CsThS2F in P2_1/m, no. 11 / r2SCAN+rVV10 / electron effective mass m*: 1.30 mₑ
Ce4NpO10 (cerium neptunium oxide) in I4/mmm, no. 139 / r2SCAN / electron effective mass m*: 21.00 mₑ
SiTe in Cmc2_1, no. 36 / r2SCAN+rVV10 / elastic stiffness C11: 113 GPa / elastic stiffness C12: 20.9 GPa / elastic stiffness C13: 4.8 GPa / elastic stiffness C22: 27.2 GPa / elastic stiffness C23: 6.1 GPa / elastic stiffness C33: 101 GPa
EuHgSnS4 (europium mercury tin sulfide) in Ama2, no. 40 / HSE06 / theoretical energy gap: 1.59 eV; vs experimental value: band gap 2.14 eV (UV-vis-NIR diffuse reflectance)
NiRh2Te2 in Ibam / r2SCAN / Drude plasma frequency: 2.94 eV / Fermi-surface rms average of v_F: 4.17 ×10⁵ m/s / ρ_0 × λ: 26.1 ×10⁻¹⁶ Ω m² / minimum plasma frequency: 2.50 eV / maximum plasma frequency: 3.18 eV / ρλ product along the best axis: 23.4 ×10⁻¹⁶ Ω m²
Ba6Sn2NS in Fm-3m, no. 225 / r2SCAN+rVV10 / N 2p orbital occupancy per atom: 4.8 / DOS-weighted average of E − E_F over occupied N 2p states: -1.11 eV / S 3p orbital occupancy per atom: 5.3 / DOS-weighted average of E − E_F over occupied S 3p states: -3.05 eV
HfNi7 intermetallic in Fm-3m, no. 225 / r2SCAN / G: 86.7 GPa / E-modulus: 227 GPa / Poisson coefficient: 0.31 / crystallographic density D_x: 10.5 g/cm3 / bulk modulus: 199 GPa / universal anisotropy factor A_U: 0.95
LuNi4Sn intermetallic in F-43m, no. 216 / r2SCAN / N(E_F) including spin-orbit coupling: 0.71 per eV per atom
CoRh2Ga4 intermetallic in R-3m, no. 166 / r2SCAN (remark: metallic, and in good metals electrons carry most of the heat) / Pugh's ratio B/G: 3.01 / v_l: 5.02 km/s / shear sound velocity: 2.41 km/s / average elastic wave velocity v_m: 2.71 km/s / characteristic Debye temperature Θ: 332 K / minimum phonon thermal conductivity: 0.93 W/(m K)
Be2(BO3)(OH) in Pbca / r2SCAN / linear pressure coefficient of E_g: 79.9 meV/GPa / theoretical volume deformation potential of the band gap a_V: -5.80 eV / theoretical change in the smallest direct energy gap per unit volumetric strain: -5.80 eV / bulk modulus: 72.6 GPa
Pt2Ag5 in C2/m / r2SCAN / elastic stiffness C44: 62.9 GPa / elastic stiffness C55: 36.7 GPa / elastic stiffness C66: 50.9 GPa / elastic stiffness C15: -17.6 GPa / elastic stiffness C25: -6.3 GPa / elastic stiffness C35: 19.8 GPa
Be2(BO3)Cl in R-3c, no. 167 / r2SCAN+SOC / VB spin splitting: 0.00 meV / VB spin-splitting coefficient α: 0.00 eV Å / spin splitting Δ_CB: 0.00 meV / conduction-band spin-splitting coefficient α: 0.00 eV Å
Y2Rh3IrSi4 (yttrium rhodium iridium silicide) in P-4m2, no. 115 / r2SCAN (remark: metallic, and in good metals electrons carry most of the heat) / Pugh's ratio B/G: 1.69 / v_l: 6.15 km/s / shear sound velocity: 3.54 km/s / average elastic wave velocity v_m: 3.93 km/s / characteristic Debye temperature Θ: 461 K / minimum phonon thermal conductivity: 1.1 W/(m K)
Li4MnI6F in F-43m, no. 216 / r2SCAN+U+rVV10 / N(E_F) including spin-orbit coupling: 0.31 per eV per atom
NiPt2Au intermetallic in P4mm, no. 99 / r2SCAN / mean net atomic charge of Ni from Bader analysis: 0.45 e / mean net atomic charge of Pt from Bader analysis: -0.15 e / mean net atomic charge of Au from Bader analysis: -0.16 e
TaV3Ga2 intermetallic in C2/m, no. 12 / r2SCAN / avg. Bader vol. (Ta): 17.2 Å³ / avg. Bader vol. (V): 12.3 Å³ / avg. Bader vol. (Ga): 16.6 Å³
BiMnSe2Cl in C2/m, no. 12 / r2SCAN+rVV10 shifted to the HSE06 gap / static index of refraction (electronic only): 2.97 / high-frequency dielectric constant: 8.80 / real refractive index (589 nm): 3.46 / long-wavelength birefringence: 0.412 / birefringence at 589 nm: 0.690 / optical absorption edge at 1 μm⁻¹ (direct transitions only): 2.23 eV
AgCuO2 (silver copper oxide) in I4_122, no. 98 / r2SCAN shifted to the HSE06 gap / n_o(589 nm): 3.69 / real part of the refractive index for E ∥ c at 589 nm: 3.95
C17H16Cl2FePdS2 in P-1, no. 2 / r2SCAN+rVV10 / normalized first moment of the occupied H 1s projected density of states about the VBM: -6.47 eV / S 3p orbital occupancy per atom: 3.9 / Cl 3p orbital occupancy per atom: 5.5 / normalized first moment of the occupied Cl 3p projected density of states about the VBM: -2.17 eV
AgAu4Sn intermetallic in C2/m, no. 12 / r2SCAN / mean net atomic charge of Ag from Bader analysis: 0.24 e / mean net atomic charge of Au from Bader analysis: -0.26 e / mean net atomic charge of Sn from Bader analysis: 0.79 e
Ca2ScRh4As3 (calcium scandium rhodium arsenide) in P-4m2, no. 115 / r2SCAN / absorption cross section per particle volume (C_abs/V) for a small sphere immersed in water, 400 to 700 nm: 15 μm²/μm³ / absorption cross section per particle volume (C_abs/V) for a small sphere immersed in water, 700 to 1350 nm: 7.1 μm²/μm³
Ag7CoF12 in P-1 / r2SCAN+U / elastic stiffness C45: -0.8 GPa / elastic stiffness C46: 0.4 GPa / elastic stiffness C56: 2.2 GPa
TaReSi in Ima2 / r2SCAN / volume per atom: 14.9 A^3/atom
FeCo2Pt6 intermetallic in C2/m, no. 12 / r2SCAN / volume per atom: 14.2 A^3/atom